First-principles data

With HSE06, we obtain for TaSeF₃ in Cc a theoretical band-gap energy of 3.0 eV. Calculations on α-PbO₂ with HSE06 yield a theoretical band-gap energy of 0.3 eV. As measured, PbO2 (β, P42/mnm) has an optical gap of 1.7 eV. Calculations on CaAuSb in F-43m with HSE06 yield a theoretical band-gap energy of 0.0 eV. With r²SCAN+rVV10, we obtain for Tl₄V₂O₇·2H₂O in P-1 a theoretical band-gap energy of 3.0 eV. Calculations on Sn2SeS in Pmn21 (start: r²SCAN) with GW (G₀W₀@r²SCAN) yield a theoretical band-gap energy of 1.1 eV. Calculations on HfZr₃OCl₄ in R3m with r²SCAN+rVV10 yield a theoretical band-gap energy of 0.0 eV. Calculations on Cs₂AlH₅ in I4mm with r2SCAN yield a theoretical band-gap energy of 2.1 eV. With HSE06, we obtain for TlNbCl6 in R-3 a theoretical band-gap energy of 3.1 eV. Calculations on ordered BSe₀.₂₅S₀.₇₅ in R-3m with HSE06 yield a theoretical band-gap energy of 2.9 eV. With r²SCAN+D4, we obtain for AgNO₃·H₂O in C2 a theoretical band-gap energy of 2.1 eV. Calculations on HfTaTe₆ in Pm with r²SCAN+rVV10 yield a theoretical band-gap energy of 0.0 eV. Calculations on KAsH₂ in C2 with r²SCAN+rVV10 yield a theoretical band-gap energy of 2.5 eV. With HSE06, we obtain for LiNbRhTl in F-43m a theoretical band-gap energy of 1.3 eV. Calculations on Na2BeTe2 in Ibam with r²SCAN+rVV10 yield a theoretical band-gap energy of 2.6 eV. With HSE06, we obtain for half-Heusler HfIrSb a theoretical band-gap energy of 1.7 eV. With r2SCAN, we obtain for Na3Ti2O2(PO4)2F in Fmm2 a theoretical band-gap energy of 3.8 eV. Calculations on RbF₂ in C2/m with DD-r²SCANH with spin-orbit coupling yield a theoretical band-gap energy of 5.4 eV. With r²SCAN+rVV10, we obtain for Sn₂SBr₂ in P-3m1 a theoretical band-gap energy of 0.9 eV. Calculations on RbLiTe in P63/mmc with HSE06 yield a theoretical band-gap energy of 2.9 eV. Calculations on NH₃OF₄ in P1 with HSE06 yield a theoretical band-gap energy of 5.4 eV. Calculations on KGaH₄ in I4₁/amd with HSE06 yield a theoretical band-gap energy of 5.3 eV. With HSE06, we obtain for RbGeCl3 in P21/m a theoretical band-gap energy of 4.6 eV. Experimentally, it has an optical gap of 3.9 eV (powder, UV-visible absorption edge). Calculations on Sr₄Zr₃(CN₂)₁₀ in P2₁2₁2 with HSE06 yield a theoretical band-gap energy of 4.0 eV. Calculations on cubic Na₃SbSe₄ with DD-RSH-CAM with spin-orbit coupling yield a theoretical band-gap energy of 2.5 eV. With HSE06, we obtain for KSbBr₄ in P2/c a theoretical band-gap energy of 3.5 eV. With HSE06, we obtain for WAs₂ in C2/m a theoretical band-gap energy of 0.0 eV. Calculations on GaCl in Cmcm with GW (G₀W₀@r²SCAN) yield a theoretical band-gap energy of 2.4 eV. Calculations on Sr2Re3O12Cl in P-1 with HSE06 yield a theoretical band-gap energy of 4.9 eV. With HSE06, we obtain for CuNbS₂ in P6₃mc a theoretical band-gap energy of 0.3 eV. With r2SCAN, we obtain for Sr4O3(O2) in R-3m a theoretical band-gap energy of 0.0 eV. Calculations on TlF in Pmmn with r2SCAN yield a theoretical band-gap energy of 2.6 eV. With HSE06, we obtain for CuGe2P3 in Imm2 a theoretical band-gap energy of 0.3 eV. In the lab, CuGe2P3 (phase not stated) shows a band gap of 0.9 eV (298 K).